Calculated properties

crystal	space group	case	theory	remark	result	expt.
β-GaSe	P63/mmc	sheet, 2 layers	PBE+D3(BJ)	-	calculated band gap 1.53 eV	GaSe (P63/mmc): band gap = 2.3 eV (film, 3 layers, 77 K, scanning tunnelling spectroscopy)
PdNiGe2	Pmn21	(010) surface, 16.7 Å film	PBE	-	DOS within ~0.2 eV of EF 0.443 states/eV per atom	-
LaTiSi2	Pmn21	-	PBEsol	-	DOS within ~0.2 eV of EF 0.680 states/eV per atom	-
HgZn2SeTe2	I-4m2	Al dopant on a Hg site, 1 of 5 replaced	AM05	doubtful: it includes the strain energy of another functional's geometry	substitution energy E_sub 0.29 eV	-